formula  symmetry  method  result  measured
Ba3Ga2Se6  C2/c  r2SCAN+rVV10  cell volume per atom 30.0 A^3/atom  -
orthorhombic Sr2Pd5Ge3  Ibam, No. 72  r²SCAN  formation energy per atom -0.69 eV/atom  -
Sc2CBr2  P-3m1  r2SCAN+rVV10  formation energy per atom -1.53 eV/atom  -
rhombohedral FrScS2  R-3m, No. 166  r2SCAN+rVV10  E above hull 0.0 meV/atom; density 5.24 g cm⁻³; ΔEf with SOC -1.955 eV/atom  -
ScPtSn  P-62m  r²SCAN  cell volume per atom 19.5 A^3/atom  ScPtSn (P-62c): volume = 19.13 Å³/atom (diffraction)
trigonal Sr3Ga3Ge2NbO14  P321, No. 150  r2SCAN shifted to the HSE06 gap  lowest photon energy with direct absorption coefficient α_dir ≥ 1 μm⁻¹ 5.24 eV; calculated excess of the optical onset over the energy gap 0.09 eV; lowest photon energy with direct absorption coefficient α_dir ≥ 10 μm⁻¹ 5.38 eV; 589 nm absorption coefficient due to k-conserving transitions 0.00 per μm; ideal solar cell efficiency η (thickness L = 0.5 μm, direct absorption) 0.0 %  -
tetragonal Sr4Zn  I4/mmm, No. 139  r²SCAN  rigidity modulus 9.6 GPa; Young's modulus of elasticity 24.0 GPa; Poisson's ratio σ 0.25; density 3.09 g cm⁻³; bulk modulus (K) 15.9 GPa; A^U 0.52  -
Rb2MnBrCl5  I4mm  r2SCAN+U+rVV10 shifted to the HSE06 gap  refractive index for 589 nm light polarised normal to the c axis 2.32; nc(589 nm) 2.58  -
La3CuAg3  Imm2  r²SCAN  formation energy per atom -0.24 eV/atom  -
Zr6CrIn2  P-62m  r²SCAN  mean Bader atomic volume of zirconium 19.6 Å³; mean Bader atomic volume of chromium 23.1 Å³; mean Bader atomic volume of indium 29.9 Å³  -
RbGeBr3  R3m  r2SCAN+rVV10  K/μ 1.54; longitudinal sound velocity 2.60 km/s; shear sound velocity 1.53 km/s; average speed of sound 1.70 km/s; Debye characteristic temperature 157 K; minimum lattice thermal conductivity κ_min 0.30 W/m·K  -
Cs3RbCd2Br8  P-3m1  r2SCAN + SOC  valence-band spin splitting Δv 0.00 meV; valence-band spin-splitting strength αv 0.00 eV Å; conduction-band spin splitting Δc 0.00 meV; coefficient α of the linear-in-k spin splitting in the conduction band 0.00 eV Å  -
rhombohedral Rb2Ta(IO3)6  R-3, No. 148  r²SCAN  mean Bader atomic volume of rubidium 25.2 Å³; mean Bader atomic volume of tantalum 9.3 Å³; mean Bader atomic volume of iodine 17.2 Å³; mean Bader atomic volume of oxygen 15.5 Å³  -
tetragonal Mn2Pd9Bi  P4/mmm, No. 123  r²SCAN  Js 0.61 T; Fermi-level spin polarization -20 %  -
triclinic RbLuP2S6  P-1, No. 2  r²SCAN  average Rb Bader charge 0.84 e; average Lu Bader charge 2.02 e; average P Bader charge 1.35 e; average S Bader charge -0.93 e  -
rhombohedral Nb2V3Mo  R-3m, No. 166  r²SCAN  rigidity modulus 71.0 GPa; Young's modulus of elasticity 191 GPa; Poisson's ratio σ 0.35; density 7.71 g cm⁻³; bulk modulus (K) 207 GPa; A^U 0.05  -
rhombohedral Ag2PuI6  R3, No. 146  r2SCAN+rVV10  Js 0.14 T  -
cubic LaScGaAl  F-43m, No. 216  r²SCAN  reflectance at 450 nm 61 %; reflectance at 550 nm 60 %; reflectance at 633 nm 60 %; reflectance at 650 nm 60 %  -
C11H9Cl2N3O  P-1  r2SCAN+rVV10  NN C–H separation 1.08 Å; NN C–O separation 1.21 Å; NN C–N separation 1.32 Å; shortest C–C distance 1.37 Å; shortest N–N distance 1.38 Å; NN C–Cl separation 1.72 Å  -
orthorhombic LiSbOS  Pca21, No. 29  r2SCAN+rVV10 shifted to the HSE06 gap  static refractive index n(0) 2.59; electronic contribution to the dielectric constant 6.71; index of refraction at 589 nm 2.95; birefringence Δn at long wavelengths 0.923; 589 nm birefringence 1.404; lowest photon energy with direct absorption coefficient α_dir ≥ 1 μm⁻¹ 2.54 eV  -
tetragonal YSc2Au2  P4/mbm, No. 127  r²SCAN  occupation n_4d per Y atom 2.2; mean energy of the filled yttrium 4d states measured from the Fermi level -1.59 eV; occupation n_3d per Sc atom 1.8; mean energy of the filled scandium 3d states measured from the Fermi level -1.80 eV; occupation n_5d per Au atom 9.6; mean energy of the filled gold 5d states measured from the Fermi level -5.16 eV  -
tetragonal Ti2CrIr2CuAl2  P-4m2, No. 115  r²SCAN  EFG tensor eigenvalue Vzz for Ti 0.30 ×10²¹ V/m²; EFG asymmetry parameter η at the Ti site 0.20; magnitude of e²qQ/h at the Ti site 1.77 MHz; highest-frequency Ti NQR line 0.379 MHz; EFG tensor eigenvalue Vzz for Cr 0.54 ×10²¹ V/m²; EFG asymmetry parameter η at the Cr site 0.61  -
cubic Cu6GaO8  Fm-3m, No. 225  r²SCAN  EFG tensor eigenvalue Vzz for Cu 1.58 ×10²¹ V/m²; EFG asymmetry parameter η at the Cu site 0.29; magnitude of e²qQ/h at the Cu site 8.42 MHz; highest-frequency Cu NQR line 4.27 MHz; EFG tensor eigenvalue Vzz for Ga 4.59 ×10²¹ V/m²; EFG asymmetry parameter η at the Ga site 0.74  -
monoclinic La2Ni2In3  C2/m, No. 12  r²SCAN  elastic modulus c46 -6.6 GPa  -